- ScLuAs2O8 (I-4m2), applied [001]–[100] shear of +3%: hybrid DFT (HSE06) calculated band gap 5.94 eV
- TaMo (Fd-3m): SCAN calculated band gap 0.00 eV
- Zn3MgS4 (P-4m2), lattice fixed to that of MgCd3S4: GLLB-SC calculated band gap 3.08 eV; vs experimental value: Zn0.75Mg0.25S (alloy, P63mc): band gap 3.95 eV (film, 300 K, optical transmission)
- BiMgS2I (C2/m): mTASK calculated band gap 2.79 eV
- MgSrCs2I2Br4 (I4/mmm): DD-r²SCANH calculated band gap 6.39 eV
- CuAu-ordered AlGaAs2 (P-4m2): mBJ calculated band gap 1.85 eV
- Al5Ga3As8 (R3m), lattice fixed to that of Ga3Al5P8: r²SCAN0+SOC calculated band gap 2.57 eV
- GaInZn4O7 (P63/mmc): hybrid DFT (HSE06) calculated band gap 2.79 eV; vs experimental value: GaInZn4O7 (amorphous): optical gap 2.85 eV (298 K, nominal target composition, film Zn content differs, Tauc plot)
- VCo (Pm-3m): r²SCAN+rVV10 calculated band gap 0.00 eV
- SnZnNa2Cl6 (R3), lattice fixed to that of Na2CdSnCl6: vdW-DF2 (remark: doubtful: this method may have relaxed the cell to another structure than the given one) calculated band gap 3.03 eV
- BaAgSeF (P4/nmm), +3% uniaxial strain along [100]: M06-SX calculated band gap 2.30 eV
- Al3BP3As (Pmm2): hybrid DFT (HSE06) calculated band gap 1.42 eV
- AlInSbBi (Pmm2): hybrid DFT (HSE06) calculated band gap 0.16 eV
- ZnMgO2 (Cmmm), ε_biax = -0.5% in the (001) plane: hybrid DFT (HSE06) calculated band gap 3.76 eV; vs experimental value: ZnMgO2 (alloy, P63mc): band gap 4.5 eV (film)
- GaIn2Y2N5 (R-3m): AM05 calculated band gap 1.27 eV
- BiOsBa2O6 (R-3), +1.5% strain along the [1-100] axis, no transverse cell relaxation: B3LYP (remark: not the ground state) calculated band gap 2.31 eV
- CsRb2MgBr5 (Immm): PBE0 calculated band gap 5.67 eV
- Si7C (Pmm2), lattice fixed to that of Ge7C: DFT (r2SCAN) (remark: doubtful: the gap is so narrow that the bands may be crossed or inverted) calculated band gap 0.03 eV
- tetragonal silicon disulfide: DFT-LDA calculated band gap 2.62 eV
- ScAlNAs (R3m): hybrid DFT (HSE06) calculated band gap 0.00 eV
- Mg2Zn3SSe4 (R3m), -0.8% biaxial strain in the (10-10) plane: PBE0 calculated band gap 3.31 eV
- AlBP2 (R3m), pressurized to 8 GPa: PBE0 calculated band gap 1.69 eV
- CdMg2SeTe2 (C222): hybrid DFT (HSE06) calculated band gap 1.58 eV
- ScGe2SbSe5 (Cm): HSE12+SOC (remark: doubtful) calculated band gap 1.11 eV
- MgLaAg2Al (I-4m2), on the lattice of MgLaCu2Al: DFT (PBEsol) calculated band gap 0.00 eV
- ZnAu4Al3 (P4/mmm): rSCAN calculated band gap 0.00 eV
- H2AlCl5 (P1): SG4 calculated band gap 5.46 eV
- Al3NPAs (Imm2), -3% biaxial strain in (001), no Poisson relaxation: hybrid DFT (HSE06) calculated band gap 0.90 eV
- Zn4CdO5 (R3m), ε_biax = +1% in the (0001) plane: DD-r²SCANH calculated band gap 2.24 eV
- BaB2SiS6 (P1): hybrid DFT (HSE06) calculated band gap 3.78 eV
- AlGa3N2P2 (Cm), ε_[010] = +0.75%, uniaxial: hybrid DFT (HSE06) calculated band gap 0.94 eV
- ZrHf3Se6Te2 (P2/m): mBEEF calculated band gap 0.00 eV